DFT results

We ran PET-OMAD-S (machine-learned potential) on the Ti-Co-Al compound TiCo₂Al₂ (I4mm, tetragonal) (+2% uniaxial deformation along [100]) and found that its average volume per atom is 13 Å³ per atom. When Li₅InP (lithium indium phosphide) (P4/mmm, tetragonal) (lattice parameters set to Pd₅InP values) is calculated with DFT-PBEsol, the near-Fermi-level density of states (DOS, window half-width ≈ 0.2 eV) is 0.465 states/eV per atom. We ran DFT-PBE on MoSeTe (Pmn2₁, orthorhombic) and found that its calculated bandgap is 0.0 eV. We ran PET-OMat-S (machine-learned potential) on Y₂Pt₂SiTe (R3m, rhombohedral) and found that its Voigt–Reuss–Hill shear modulus is 31.75 GPa, its polycrystalline Young's modulus (Hill) is 84.96 GPa, its C11 is 128.2 GPa, its C12 is 71.44 GPa, its C13 is 63.34 GPa and its C33 is 133.0 GPa. We ran vdW-DF-cx on BiSbTe₃ (P2/m, monoclinic) and found that its average volume per atom is 34 Å³ per atom. We ran GW (G₀W₀@PBE) on RbNaS (rubidium sodium sulfide) (P4/nmm, tetragonal) and found that its calculated lowest direct bandgap is 4.130 eV. We ran rev-vdW-DF2 on WReS₄ (tungsten rhenium sulfide) (P6̄m2, hexagonal) and found that its average volume per atom is 18 Å³ per atom. When SnO2 (P42/mnm) is measured, the band gap is 3.6 eV (bulk). When SnO₂ (tin oxide) (C2/c, monoclinic) is calculated with DFT-PBE, the calculated bandgap is 1.0 eV. When BiSb₃SeTe₅ (Cm, monoclinic) is calculated with DFT-HSE06 (remark: doubtful: the step to a band edge, which was taken from another method's bands, may not hold here), the calculated bandgap is 0.0 eV. Measurements on BiFeO3 (R3c) find an ordered moment of 3.9 μB (for Fe, give or take 0.2, including the spin that spreads onto neighbouring oxygen, at 5 K, by inelastic neutron scattering, on a single crystal). We ran DFT-PBE on BiFeO₃ (bismuth iron oxide) (C2/m, monoclinic) (remark: not the ground state) and found that its near-Fermi-level density of states (DOS, window half-width ≈ 0.4 eV) is 0.573 states/eV per atom, its electron spin polarization in an energy window around EF is -54.40 % and its maximum site-projected spin moment is 3.028 Bohr magnetons. We ran GFN1-xTB (tight binding) on AgCuBr₂ (silver copper bromide) (P3m1, trigonal) (+0.5% biaxial strain parallel to (0001)) and found that its calculated lowest direct bandgap is 2.141 eV. Measurements on RuZr (Pm-3m) find a volume of 17.21 Å³/atom (diffraction). When B2 RuZr (Pm-3m) is calculated with DFT-PBEsol, the average volume per atom is 17 Å³ per atom. Measurements on unstrained GaAs (F-43m) find a volume of 22.59 Å³/atom (diffraction). When zinc-blende GaAs (+0.8% uniaxial deformation along [110]) is calculated with DFT (LDA), the average volume per atom is 22 Å³ per atom. We ran DFT-PBEsol on SrSnNbTiO₆ (F4̄3m, cubic) and found that its near-Fermi-level density of states (DOS, window half-width ≈ 0.2 eV) is 0.269 states/eV per atom. When NaSr₂CBr (P4mm, tetragonal) is calculated with PET-OMAD-S (machine-learned potential), the formation enthalpy is -0.2 eV per atom. We ran rVV10 on BaNi₂PAs (P4mm, tetragonal) (spins antiparallel between neighbouring (100) planes) (remark: doubtful) and found that its near-Fermi-level density of states (DOS, window half-width ≈ 0.4 eV) is 0.715 states/eV per atom. When CdMg₄S₃Se₂ (R3m, rhombohedral) is calculated with PET-MAD-S 1.6 (machine-learned potential), the C44 is 16.59 GPa, the Poisson's ratio from the Hill-averaged bulk and shear moduli is 0.343, the vL (polycrystal) is 5.016 km/s, the polycrystalline transverse sound velocity is 2.449 km/s and the Debye temperature from elastic constants is 281.6 K. When GeSi₂ (Imm2, orthorhombic) (P = 1 GPa) is calculated with GFN1-xTB (tight binding), the average volume per atom is 22 Å³ per atom. We ran DFT-PBE on Nb2MoGe2Si4 (Cm) and found that its near-Fermi-level density of states (DOS, window half-width ≈ 0.2 eV) is 0.310 states/eV per atom. We ran DFT-r2SCAN on BaSb₂Cr₂O₈ (R3̄, rhombohedral) and found that its net magnetization is 0.5 Bohr magnetons per atom. We ran DFT-PBEsol on NbTaTi₆Si₈ (niobium tantalum titanium silicide) (Pmm2, orthorhombic) and found that its average volume per atom is 14 Å³ per atom. When a sheet of W2Se3Te is calculated with DFT-HSE06 (remark: doubtful), the valence band maximum below the vacuum level is 5.1 eV. When Nb₂S₅ (niobium sulfide) (I4/mmm, tetragonal) is calculated with DFT-PBEsol, the formation enthalpy is -0.5 eV per atom. We ran DFT-PBE on ScIn4AlN6 (Cm) (+2% uniaxial strain along [100], other dimensions held) and found that its average distance from each atom to its closest neighbor is 2.082 Å, its shortest Al–X distance (X in the first shell) is 1.941 Å and its maximum first-shell bond length around aluminum is 2.011 Å.